Calculated properties

1. Ca₃InO (Pm-3m, cubic), at 6 GPa: HSE06 volume 21 Å³ per atom
2. LiBaP (Cmcm): optB88-vdW volume 26 Å³ per atom
3. Si₅C (P3m1, trigonal), +1.6% biaxial strain in the (0001) plane: optPBE-vdW volume 18 Å³ per atom
4. SnGeSeTe (P2₁/m, monoclinic), -1% uniaxial strain along [010]: rVV10 volume 30 Å³ per atom
5. BaAuIn3 (I4mm), +1% biaxial strain in the (110) plane: PET-MAD-S 1.6 (machine-learned potential) volume 28 Å³ per atom
6. Sr3AuN (Pm-3m): PBEsol volume 27 Å³ per atom
7. antifluorite Na2S (Fm-3m): vdW-DF-C09 volume 23 Å³ per atom [experiment: volume 23.39 Å³/atom (diffraction)]
8. ZrCoNiZn (F-43m, cubic), +0.5% uniaxial strain along [111]: HSE06 volume 14 Å³ per atom
9. MgBeGe₂As₄ (I-4, tetragonal): r2SCAN volume 22 Å³ per atom
10. ScPt₂Zn (P4/mmm, tetragonal): PBEsol volume 16 Å³ per atom
11. AgCuN₂ (C2/m, monoclinic): PBEsol volume 11 Å³ per atom
12. AgZn2Al (I-4m2): HSE06 volume 16 Å³ per atom
13. wolframite-type MgMoO4 (P2/c), at 6 GPa: r²SCAN+D3(BJ) volume 10 Å³ per atom [experiment: MgMoO4 (C2/m) at ambient pressure: volume 13.23 Å³/atom (293 K, diffraction)]
14. YHfRuAg (P4mm, tetragonal): HSE06 volume 20 Å³ per atom
15. ZrVSb (I4/mmm, tetragonal): PET-OMat-S (machine-learned potential) volume 20 Å³ per atom
16. Li (elemental lithium) (Im-3m, cubic): MEAM (force field) volume 22 Å³ per atom [experiment: volume 21.63 Å³/atom (293 K, diffraction)]
17. BaPdF6 (Fm-3m): r²SCAN+SOC volume 22 Å³ per atom
18. YSc5WO12 (P1), -1% biaxial strain in the (001) plane: r2SCAN volume 12 Å³ per atom
19. NiAl (nickel monoaluminide) (P6₃/mmc, hexagonal): PET-OMat-S (machine-learned potential) volume 14 Å³ per atom [experiment: NiAl (Pm-3m): volume 11.96 Å³/atom (diffraction)]
20. CaLaIn₄ (Imm2, orthorhombic), -1% uniaxial strain along [100]: HSE06 volume 28 Å³ per atom
21. stannite CZGeSe, +2% biaxial strain in the (001) plane: r2SCAN volume 22 Å³ per atom [experiment: unstrained Cu2ZnGeSe4 (I-42m): volume 21.73 Å³/atom (diffraction)]
22. LiCo₂GaO₄ (I-42m, tetragonal): PBEsol (remark: not the ground state) volume 11 Å³ per atom
23. CaAuZn₂Pb (I4mm, tetragonal): MACE-MPA-0 (machine-learned potential) volume 23 Å³ per atom
24. Fr₅CuO₂Po (P4/mmm, tetragonal), +1.5% uniaxial strain along [110]: r²SCAN+rVV10 volume 40 Å³ per atom